Simulation summary

According to PBEsol, Cd2Zn3S4Se [R3m] has a formation energy of -0.70 eV/atom.
According to HSE06, tetragonal gallium antimonide [P42/mnm, #136] (remark: doubtful: it includes the strain energy of another functional's geometry) has a formation energy of -0.17 eV/atom. Measurements on GaSb (F-43m) find a formation enthalpy of -0.217 eV per atom.